Simulation summary

| Formula | Space group | Case | Method | Remark | Result | measured |
|---|---|---|---|---|---|---|
| cubic ZrAuIn | F-43m, #216 | - | the relaxation of a second structure type (r2SCAN) | - | DFT bandgap change ΔE_g on going to the ZrBeSi-type phase -0.60 eV; change in volume ΔV/V_0 upon adopting the ZrBeSi prototype structure -10.6 % | - |
| rhombohedral Ca2Mg3CdNiS7 | R3m, #160 | - | r²SCAN | - | ferromagnetic stabilization energy relative to the lowest competing magnetic order -8 meV per magnetic atom | - |
| rhombohedral NiAl3O6 | R3, #146 | - | r2SCAN+U | - | density 4.52 g/cc; formation energy with respect to competing phases 66 meV per atom | - |
| hexagonal Cr3TaSe8 | P63/mmc, #194 | - | r²SCAN | - | largest atom-resolved magnetic moment 2.41 μ_B; magnetic polarization J 0.00 T; ferromagnetic stabilization energy relative to the lowest competing magnetic order -91 meV per magnetic atom | - |
| monoclinic GaSnO2 | C2/m, #12 | - | r2SCAN+rVV10 | - | average volume per atom 14.4 A^3/atom | - |
| orthorhombic Ag2TaSbO6 | Imma, #74 | - | HSE | - | theoretical band gap 2.71 eV | - |
| orthorhombic SrTa3O4 | Pbcm, #57 | - | r²SCAN | - | net spin moment 0.00 Bohr magnetons per atom | - |
| Y7Zn2H10 | I4/mmm | (109) surface | r²SCAN | - | surface energy per unit area 1.04 J/m2 | - |
| monoclinic VNi3P3 | C2/m, #12 | - | r2SCAN+rVV10 | - | average volume per atom 12.2 A^3/atom | - |
| orthorhombic neodymium chromite | - | - | r2SCAN+U | - | average volume per atom 11.6 A^3/atom | volume 11.43 Å³/atom (diffraction) |
| HoMnPS | Pmn21 | - | r2SCAN+rVV10 | 4f levels left out | theoretical smallest direct gap 0.67 eV | - |
| triclinic Li(CF4)2(PF6) | P-1, #2 | - | r2SCAN+rVV10 | - | bulk elastic modulus 12 GPa | - |
| alpha-quartz silica | P3221, #154 | - | diffusion Monte Carlo on cohesion (with LDA's fixed nodes) | - | DMC cohesive energy 6.51 eV/atom | cohesive energy 1859 kJ/mol (α-quartz, 298 K, enthalpy of atomisation from thermochemical data) |
| Ge5C2F2 | P-1 | - | r2SCAN+rVV10 | - | average volume per atom 18.6 A^3/atom | - |
| Nb3N4 | P-31m | - | r²SCAN | - | density 6.88 g/cc; formation energy with respect to competing phases 105 meV per atom; cohesive energy 6.60 eV/atom; Fermi-level density of states 0.37 per eV per atom | - |
| orthorhombic B6As (boron subarsenide) | Cmce, #64 | - | r2SCAN+rVV10 | - | net spin moment 0.00 Bohr magnetons per atom | - |
| trigonal Nb5N4 | P321, #150 | - | r²SCAN | - | density 8.18 g/cc; formation energy with respect to competing phases 44 meV per atom; cohesive energy 6.90 eV/atom; Fermi-level density of states 0.27 per eV per atom | - |
| monoclinic LiCo(SCN)4 | P2/m, #10 | - | r2SCAN+rVV10 | - | density 2.30 g/cc; cohesive energy 4.89 eV/atom | - |
| HfNbNi2 | P-1 | - | r²SCAN | - | average volume per atom 15.0 A^3/atom | - |
| triclinic ScMoO2 | P-1, #2 | - | r²SCAN | - | density 5.83 g/cc; formation energy with respect to competing phases 145 meV per atom; cohesive energy 6.50 eV/atom; Fermi-level density of states 0.11 per eV per atom | - |
| tetragonal NaAg2Cu2Fe5Se10 | I-4, #82 | - | HSE | - | theoretical band gap with SOC 1.55 eV | - |
| triclinic Ru3O4 | P-1, #2 | - | r²SCAN | - | net spin moment 0.02 Bohr magnetons per atom | - |
| Rb2MnCl4 | I4/mmm | - | r2SCAN+U+rVV10 | - | bulk elastic modulus 25 GPa | - |
| triclinic BaLaSn2N3 | P1, #1 | - | r²SCAN | - | theoretical band gap 0.00 eV | - |